* orthorhombic chromium(IV) oxide (space group Pnma): r²SCAN+U largest atomic moment 1.88 μB, magnetisation 0.75 T, size of the spin polarisation at Fermi level 100 %, lead of parallel spins over the best other order 68 meV per magnetic atom [measured: CrO2 (rutile, P42/mnm): saturation magnetisation = 0.647 T (293 K)]
* monoclinic lutetium nickelate: r²SCAN+U largest atomic moment 1.49 μB, magnetisation 0.23 T, lead of parallel spins over the best other order 24 meV per magnetic atom [measured: ordered moment = 1.4 μB (monoclinic P21/n, for Ni, larger-moment Ni site, charge-ordered)]
* rhombohedral V3Mn3Si2 (space group R3m): DFT-r2SCAN largest atomic moment 1.57 μB, magnetisation 0.49 T, size of the spin polarisation at Fermi level 100 %
* trigonal Co6H (space group P-31m): DFT-r2SCAN largest atomic moment 1.79 μB, magnetisation 1.84 T, size of the spin polarisation at Fermi level 65 %, lead of parallel spins over the best other order 137 meV per magnetic atom
* orthorhombic MnCoSi (space group Pnma): DFT-r2SCAN largest atomic moment 3.37 μB, magnetisation 1.28 T, size of the spin polarisation at Fermi level 10 %, lead of parallel spins over the best other order 77 meV per magnetic atom [measured: ordered moment = 2.6 μB (for Mn, 4.2 K, neutron diffraction)]
* cubic Ti6IrGa (space group Pm-3): DFT-r2SCAN largest atomic moment 0.44 μB, magnetisation 0.33 T, size of the spin polarisation at Fermi level 16 %, lead of parallel spins over the best other order 7 meV per magnetic atom
* rhombohedral NiAsO3 (space group R3): r²SCAN+U largest atomic moment 1.70 μB, magnetisation 0.00 T, lead of parallel spins over the best other order -1 meV per magnetic atom
* tetragonal NiRhTeO6 (space group P4_2nm): r²SCAN+U (remark: the magnetic order is undecided) largest atomic moment 1.71 μB, magnetisation 0.36 T, lead of parallel spins over the best other order 2 meV per magnetic atom